Calculated properties

| Crystal | Space group | Case | Theory | Remark | Result | lab value |
|---|---|---|---|---|---|---|
| Cd2SnSiN4 | I-4 | - | PBEsol | doubtful | static k value 12.6 | - |
| Ba2AuSb | R-3m | - | r²SCAN | - | calculated density 6.975 g/cc; average distance from each atom to its closest neighbor 3.579 angstrom; length of lattice vector a 5.844 angstrom; length of lattice vector c 14.33 angstrom; mean bond length between the Sb site and its 6 nearest neighbours 3.579 angstrom | - |
| RuNiMgGa | F-43m | - | PBEsol | - | near-Fermi-level density of states (DOS, window half-width ≈ 0.2 eV) 0.409 states/eV per atom; average Fermi velocity 5.431 10⁵ m/s; Voigt–Reuss–Hill shear modulus 79.12 GPa; isotropic Young's modulus in the Voigt–Reuss–Hill (VRH) scheme 203.9 GPa; elastic stiffness constant C11 235.9 GPa; elastic stiffness constant C12 122.8 GPa | - |
| BaAgCuSi | R3m | - | PBEsol | - | ρ_0λ averaged over transport directions 16.42 10⁻¹⁶ Ω m²; in-plane ρλ product 13.29 10⁻¹⁶ Ω m²; ρλ along the c-axis 30.98 10⁻¹⁶ Ω m²; Poisson's ratio (Hill) 0.308; speed of sound (longitudinal, polycrystalline) 3.826 km/s; shear sound speed (polycrystalline) 2.014 km/s | - |
| IrNiCu2Al4 | Pmmm | - | PBEsol | - | ΔE_f -0.51 eV atom⁻¹ | - |
| CsKSe | P4_2/mmc | - | PET-OMat-S (machine-learned potential) | - | Voigt–Reuss–Hill shear modulus 3.93 GPa; isotropic Young's modulus in the Voigt–Reuss–Hill (VRH) scheme 10.78 GPa; elastic stiffness constant C11 21.30 GPa; elastic stiffness constant C12 12.25 GPa; elastic stiffness constant C13 8.49 GPa; elastic stiffness constant C33 24.06 GPa | - |
| MgCO3 | P321 | uniaxial strain ∥ [0001]: -2% | BLYP | - | calculated bandgap 5.11 eV | - |
| ZrMo2N3 | P-6m2 | - | HSE06 | - | ΔE_f -0.61 eV atom⁻¹ | - |
| ordered Ti0.75Zr0.25 | Cmmm | - | BLYP | - | ΔE_f 0.10 eV atom⁻¹ | - |
| H2MgO2 | Cm | - | r2SCAN+D3(BJ)-ATM | - | volume 7.7 A^3/atom | H2MgO2 (P-3m1): volume = 8.15 Å³/atom (diffraction) |
| HfSnS2Se2 | Cm | uniaxial strain ∥ [001]: -3% | HSE06+D3(BJ) | - | calculated bandgap 0.37 eV | - |
| Zr5GeTa2C2 | I4/mmm | - | PBEsol | doubtful: the cell and its end members may not have kept one structure | enthalpy of mixing ΔH_mix from the Pm-3m end members Zr3TaC and Ge3TaC -60.27 meV atom⁻¹ | - |